Calculations on a neutral Se vacancy defect (site 2 of 3) in Ga₄TeSe₃ (P3m1) (32-atom cell) with HSE06 yield a theoretical widest band gap in the vicinity of the Fermi level of 0.534 eV and a theoretical energy gap between occupied and unoccupied states of 0.534 eV. Calculations on a neutral O vacancy defect in yttrium oxytelluride (Y₂O₂Te) (I4/mmm) (25-atom cell) with HSE06@PBE yield a theoretical widest band gap in the vicinity of the Fermi level of 0.793 eV and a theoretical energy gap between occupied and unoccupied states of 0.629 eV. Calculations on Pb substituting for Rh in rhodium(III) sulfide (Rh₂S₃) (R-3c) (1 in 12) with PBE yield a theoretical widest band gap in the vicinity of the Fermi level of 0.211 eV and a theoretical energy gap between occupied and unoccupied states of 0.000 eV. In experiments on undoped Rh2S3 (Pbcn), the band gap is 0.8 eV (300 K, thermal activation). With PBE+D3, we obtain for zinc-blende InP (F-43m) a theoretical widest band gap in the vicinity of the Fermi level of 0.657 eV and a theoretical energy gap between occupied and unoccupied states of 0.657 eV. Experiment gives InP (F-43m) a band gap of 1.42 eV (zincblende).